Computed values

[r2SCAN meta-GGA] HfTeH2 (space group R3m): unit-cell edge length a = 3.582 angstrom, lattice parameter c = 14.93 angstrom
[WC] theta-Al2Cu (space group I4/mcm), aluminum-site antimony, 3.12% Sb substitution: electronic density of states near the Fermi level (within about 0.4 eV) = 0.307 states/eV per atom
[r2SCAN meta-GGA] AgBS2, slab model of the (100) surface, film thickness ~13 Å, plane indexed on the ordered lattice, Te replacing the outermost S atoms: ionization energy = 5.32 eV
[HSE06 hybrid DFT] RbIn5S8 (space group C2/m), sulfur-site arsenic (site 4 of 4), 1/16 substitution: calculated occupied-unoccupied gap = 1.024 eV, total spin magnetic moment of the cell = 1 μB, maximum local spin moment = 0.391 μB
[r2SCAN meta-GGA] gallium selenide (GaSe), neutral gallium monovacancy in a sheet, supercell size: 36 atoms (remark: doubtful): total spin magnetic moment of the cell = 0.499 μB, maximum local spin moment = 0.015 μB
[r2SCAN meta-GGA] La6AgIn5, slab model of the (010) surface, approximately 8 Å thick, {110} in cubic notation, with tin replacing the outermost indium: electronic density of states near the Fermi level (within about 0.2 eV) = 1.054 states/eV per atom
[BLYP] beta-B3Si, silicon-site bismuth (site 1 of 2), 1/16 substitution: calculated largest energy gap near the Fermi level = 1.315 eV, calculated occupied-unoccupied gap = 0.000 eV [lab value: undoped B3Si (Imma): band gap = 2.0 eV (diffuse reflectance)]
[r2SCAN meta-GGA] MgYSc2Cu4 (space group R-3m), neutral yttrium-on-magnesium antisite defect, 32-site supercell, all Δμ = 0 relative to the elemental phases: formation enthalpy = 0.25 eV
[r2SCAN meta-GGA] Ba2CaYTe4 (space group P2/m): unit-cell edge length a = 8.065 angstrom, lattice parameter b = 4.643 angstrom, lattice parameter c = 8.230 angstrom
[r2SCAN meta-GGA] Lu5Ga3O (space group Fmmm), neutral gallium monovacancy (9-fold site), 36-site supercell, all Δμ = 0 relative to the elemental phases: formation enthalpy = 2.79 eV
[SOGGA] CuSbF6 (space group P-31c), Ag substituting for Cu, 1 in 6: electronic density of states near the Fermi level (within about 0.4 eV) = 0.532 states/eV per atom
[r2SCAN-L] Sr2Pt4Al3Si (space group C222), aluminum-site lead (4-fold site), 1/9 substitution: electronic density of states near the Fermi level (within about 0.4 eV) = 0.453 states/eV per atom
[r2SCAN meta-GGA] MgTiN2 (space group R-3m): volume = 9.8 Å^3/atom
[optB88-vdW] platinum monoboride (PtB) (space group R-3m), boron-site gallium, 1/14 substitution: electronic density of states near the Fermi level (within about 0.4 eV) = 0.293 states/eV per atom
[HSE06 hybrid DFT] La2Ni2O5 (space group P42/m), (110) surface, 9.3 Å thick layer: calculated energy gap = 2.15 eV
[DFT (PBEsol)] Ta4GaGeC2 (space group Amm2): volume = 14.0 Å^3/atom
[HSE06 hybrid DFT] LiAg3Hg2Si2Se8 (space group P1): calculated energy gap = 1.22 eV
[DFT (PBEsol)] CoAuCu4Sn6 (space group P-3m1), (10-10) surface, 7.1 Å thick layer: surface energy = 1.02 J m⁻²
[r2SCAN meta-GGA] MgIrRhAl (space group F-43m), (110) surface, 10.7 Å film (remark: doubtful): electronic density of states near the Fermi level (within about 0.2 eV) = 0.405 states/eV per atom
[r2SCAN+rVV10] BeHg2Te3 (space group P3m1): calculated occupied-unoccupied gap = 0.115 eV
[r2SCAN+D4] Cd6SSe2Te3 (space group C222): calculated largest energy gap near the Fermi level = 0.929 eV, calculated occupied-unoccupied gap = 0.929 eV
[DFT (PBEsol)] KNa2Au3P2 (space group R-3m): bulk modulus B0 = 36 GPa
[HSE12s+SOC] La3ScO6 (space group Amm2), (010) surface, 9.3 Å film: ionization energy = 5.54 eV
[PET-OMat-S (machine-learned potential)] VRh2Ga (space group P4/mmm): bulk modulus B0 = 197 GPa
[DFT (PBEsol)] Cs2CuMnI3Cl3 (space group Fmm2): volume = 31.7 Å^3/atom
[HSE06 hybrid DFT] SrInAlTe4 (space group P4/nbm), (100) surface, 12.4 Å thick layer: mean NN distance = 2.775 angstrom, distance between the top and bottom atomic planes of the slab = 11.46 angstrom, minimum nearest-neighbour distance = 2.623 angstrom
[DFT-LDA] W2Cr (space group Cmcm) (remark: doubtful: it includes the strain energy of another functional's geometry): formation energy per atom = 0.09 eV/atom
[DFT (PBEsol)] TaNbMoAl9 (space group Fmm2): electronic density of states near the Fermi level (within about 0.4 eV) = 0.329 states/eV per atom
[DFT (PBEsol)] NbNiCuAl (space group F-43m): formation energy per atom = -0.29 eV/atom
[PET-OMat-S (machine-learned potential)] ZrTiNi4 (space group Cmmm): volume = 13.5 Å^3/atom
[B1WC] 4H-SiC (space group P63mc), Ni substituting for Si (site 2 of 2), 1 in 16 (remark: doubtful): total spin magnetic moment of the cell = 0.500 μB, maximum local spin moment = 0.427 μB
[r2SCAN+rVV10] HfNiP (space group P-6m2), Al substituting for Ni, 1 in 12: electronic density of states near the Fermi level (within about 0.4 eV) = 0.418 states/eV per atom